Compound; Symmetry; Case; Theory; Remark; Result; expt.
ZrTiW4Mo6; C2/m, No. 12; -; optPBE-vdW; -; mean atomic volume 16.4 Å^3/atom; -
Ba2Mg3Al; R-3m; -; HISS; without LO-TO splitting; maximum zone-center phonon frequency (no LO-TO splitting) 222 cm^-1; -
Ti2SnS2Se4; P3m1, No. 156; -; r2SCAN+D3(BJ); -; near-Fermi-level density of states (DOS, window half-width ≈ 0.2 eV) 0.108 states/eV per atom; -
SnSe2; I-42d, No. 122; uniaxial strain ε = -1.5% along [110]; GLLB-SC; -; calculated minimum direct band gap 2.655 eV; unstrained SnSe2 (P-3m1): smallest direct gap = 1.62 eV (optical measurement)
InGaAl2P2Sb2; P2; +2.4% biaxial strain in the (001) plane, other dimensions held; PET-OMat-S (machine-learned potential); -; "E(ε) − E(0) 11.30 meV atom⁻¹; mean biaxial stress (tension positive) 2.698 GPa"; -
Cu2Ga4As2Se3S; C2, No. 5; -; r2SCAN+D3(BJ); -; "hole effective mass (harmonic mean over directions) 0.175 m_e; mixing energy relative to CuGa2AsSe2 and CuGa2AsS2 in the I-4m2 structure 0.228 meV atom⁻¹"; -
SnSi2Ge2; Cm, No. 8; at a pressure of 1 GPa; PET-OMAD-S (machine-learned potential); without LO-TO splitting; maximum zone-center phonon frequency (no LO-TO splitting) 394 cm^-1; -
KNaPH; P3m1, No. 156; -; vdW-DF2; -; calculated E_gap 0.87 eV; -
MnAg2; P4/nmm, No. 129; fixed TiAg2 cell; hybrid DFT (HSE06); -; "near-Fermi-level density of states (DOS, window half-width ≈ 0.2 eV) 0.338 states/eV per atom; spin polarisation near the Fermi level -27.58 %; maximum site-projected spin moment 4.407 μB"; -
CuCoP; F-43m, No. 216; -; SCAN+rVV10; -; mean atomic volume 11.9 Å^3/atom; -
TaPt2Al; P4/mmm, No. 123; -; vdW-DF3-opt1; -; "near-Fermi-level density of states (DOS, window half-width ≈ 0.2 eV) 0.641 states/eV per atom; average Fermi velocity 4.591 10⁵ m/s; G_Hill 66.35 GPa; VRH Young's modulus 181.5 GPa; elastic tensor component C11 276.6 GPa; elastic tensor component C12 188.3 GPa"; -
TiInSi; Cmcm, No. 63; -; DFT (LDA); -; near-Fermi-level density of states (DOS, window half-width ≈ 0.2 eV) 0.507 states/eV per atom; -
TiAuZn; P4mm, No. 99; -; PBEsol+SOC; -; "near-Fermi-level density of states (DOS, window half-width ≈ 0.2 eV) 0.912 states/eV per atom; maximum site-projected spin moment 0.280 μB; maximum absolute local orbital moment 0.003 μB"; -
VGeS4; I41md, No. 109; -; MACE-MPA-0 (machine-learned potential); doubtful: the cell and its end members may not have kept one structure; mixing energy relative to VS2 and GeS2 in the P42/mnm structure -6.159 meV atom⁻¹; -
VAl; Cmmm, No. 65; -; DFT (PBEsol); -; mean atomic volume 13.8 Å^3/atom; -
Mg5TiSn2; C222, No. 21; fixed Mg5TiAl2 cell; hybrid DFT (HSE06); -; calculated E_gap 0.00 eV; -
In4PNSb2; Amm2, No. 38; -; hybrid DFT (HSE06); without LO-TO splitting; maximum zone-center phonon frequency (no LO-TO splitting) 427 cm^-1; -
MgHgZn2S4; R3m, No. 160; -; hybrid DFT (HSE06); -; calculated E_gap 1.95 eV; -
Na2HfBr6; C2/m; -; DD-RSH-CAM+SOC; -; calculated E_gap 5.75 eV; -
Nb4ZnSnC2; P-6m2; -; DFT (LDA); -; near-Fermi-level density of states (DOS, window half-width ≈ 0.2 eV) 0.499 states/eV per atom; -
Ru3InSi2; P4/mmm, No. 123; -; PET-MAD-S 1.6 (machine-learned potential); -; lowest zone-center optical phonon frequency (negative if imaginary) 52.25 cm^-1; -
LaIr2B2N; I4/mmm, No. 139; uniaxial strain ε = +1.6% along [001]; DFT (r2SCAN); -; mean atomic volume 12.9 Å^3/atom; -
InGa4AlP6; P3m1, No. 156; -; DFT (PBEsol); -; bulk modulus B 81 GPa; -
Ag8Al; I4/mmm, No. 139; biaxially strained by -1.5% in the (110) plane; DFT (r2SCAN); -; lowest zone-center optical phonon frequency (negative if imaginary) 82.45 cm^-1; -